Computed values

YLuVAsO8 in No. 119 | r²SCAN+D3(BJ)-ATM | volume 13 Å³ per atom
Mg3Cd3Se2Te4 in No. 156, +1% (0001) biaxial strain | DFT (PBEsol) | energy relative to the unstrained cell 1.331 meV/atom | mean in-plane stress, positive in tension 0.676 GPa
HfZrTiN3 in No. 186 | r2SCAN meta-GGA | density 8.975 g/cm³ | mean distance to the nearest neighbour 2.217 Å | lattice constant a 3.094 Å | lattice constant c 16.05 Å | mean distance from the Ti site to its 6 nearest neighbours 2.188 Å
ordered VMo0.25W0.75 in No. 69 | optB86b-vdW (remark: doubtful: it includes the strain energy of another functional's geometry) | energy of formation -0.1 eV per atom
In4AlP4Sb in Imm2, +0.75% uniaxial strain along [010] | HSE06 hybrid DFT (remark: without LO-TO splitting) | top optical phonon 397 cm⁻¹
ZnSc2SSe3 in No. 1 | DFT (PBEsol) | energy of formation -1.2 eV per atom
Pd3Au in No. 65 | HSE06 hybrid DFT | volume 16 Å³ per atom
TiSe in P-6m2 | HSE06 hybrid DFT | density of states within about 0.2 eV of the Fermi level 0.116 states/eV per atom
AgLu2AsSe2 in I-4m2 | r²SCAN+SOC | mean electron mass 0.88 electron masses
BaSr2Ga4O9 in R32 | DFT (PBEsol) (remark: without LO-TO splitting) | top optical phonon 714 cm⁻¹
SnSi5 in No. 12 | revTPSS | calculated smallest direct gap 0.356 eV
Pb3SnSe3Te in No. 160 | HSEsol (remark: doubtful) | hole mass (harmonic mean over directions) 0.087 m_e
PtCuAg2 in No. 99 | DFT (PBEsol) | density of states within about 0.2 eV of the Fermi level 0.362 states/eV per atom | mean Fermi velocity 8.169 10⁵ m/s | shear modulus (Hill average) 49.79 GPa | Young's modulus (Hill average) 135.4 GPa | elastic constant C11 241.4 GPa | elastic constant C12 103.0 GPa
MgBiAsO4 in No. 8 | DFT (PBEsol) | energy of formation -1.6 eV per atom
Ti4PdAg in No. 65 | DFT (PBEsol) | density of states within about 0.2 eV of the Fermi level 0.585 states/eV per atom
Rb3PSe4 in No. 217 | DFT (PBEsol) | hole mass (harmonic mean over directions) 1.352 m_e | elastic constant C11 31.06 GPa | elastic constant C12 5.36 GPa | elastic constant C44 -4.11 GPa
Ca3GaN3 in No. 123 | PET-MAD-S 1.6 (machine-learned potential) | energy of formation -0.9 eV per atom
ordered GaP0.5As0.5 in No. 8 | r2SCAN meta-GGA | energy of formation -0.5 eV per atom
Cu2NiSiO4 in No. 10, uniaxial [001] strain of +1.6%, laterally clamped | HSE06 hybrid DFT | mean distance to the nearest neighbour 1.845 Å | shortest distance from Cu to its first shell of neighbours 1.876 Å | longest distance from Cu to its first shell of neighbours 1.890 Å
Mg3AuN in No. 221 | DFT (PBEsol) | energy of formation -0.6 eV per atom
MgZrZnSn in No. 47 | PET-MAD-S 1.6 (machine-learned potential) | volume 20 Å³ per atom
HfTi3N4 in Pmm2 | HSE06 hybrid DFT | density of states within about 0.2 eV of the Fermi level 0.232 states/eV per atom
Cs3Rb2CuSb2 in R-3m | r²SCAN+D3(BJ)-ATM (remark: without LO-TO splitting) | top optical phonon 235 cm⁻¹
Mg5Si in No. 189 | PET-MAD-S 1.6 (machine-learned potential) (remark: without LO-TO splitting) | top optical phonon 275 cm⁻¹
ordered AgGa0.5Al0.5O2 in No. 164 | DFT (PBEsol) | bulk modulus 163 GPa
GaP in No. 36 | r2SCAN meta-GGA | lattice constant a 3.841 Å | lattice constant b 6.651 Å | lattice constant c 6.333 Å | density 4.134 g/cm³ | mean distance to the nearest neighbour 2.357 Å | mean distance from P to its 4 nearest neighbours 2.359 Å [experiment: GaP (cubic, F-43m): density = 4.138 g/cm³ (300 K)]
MgZnHg4Se4Te2 in No. 8 | r²SCAN+D3(BJ)-ATM+SOC | volume 29 Å³ per atom
Ba3V2O8 in No. 166, -1.5% (0001) biaxial strain | TM | volume 15 Å³ per atom [experiment: unstrained Ba3V2O8 (R-3m): volume = 15.79 Å³/atom (diffraction)]
KIrTe2 in No. 164 | HSE06 hybrid DFT | volume 28 Å³ per atom
LaYTa2O8 in No. 3, +1.2% (001) biaxial strain | r2SCAN meta-GGA | longest distance from Ta to its first shell of neighbours 2.222 Å | strain normal to the (001) plane -0.872 %
TaNiGa in No. 107 | MACE-MPA-0 (machine-learned potential) | elastic constant C44 114.4 GPa | Poisson's ratio (Hill average) 0.315 | longitudinal speed of sound in a polycrystal 4.934 km/s | transverse speed of sound in a polycrystal 2.563 km/s | elastic Debye temperature 352.4 K
Ga3AlBSb5 in No. 44 | DFT (PBEsol) | volume 26 Å³ per atom